DFT results

With GGA-PBEsol, we obtain for Ga$_{10}$Mn$_{2}$HfSr (Pmmm) an electronic DOS in a window of about ±0.4 eV centered on the Fermi energy of 0.611 states/eV per atom. In the lab, CrSb2 (orthorhombic marcasite, Pnnm) shows an ordered moment of 1.9 μB (for Cr, neutron diffraction). Calculations on CuAl2-type CrSb2 (I4/mcm) (spins alternating (110) planes) with MS2 yield an electronic DOS in a window of about ±0.4 eV centered on the Fermi energy of 0.551 states/eV per atom and a largest atomic spin magnetic moment of 3.004 Bohr magnetons.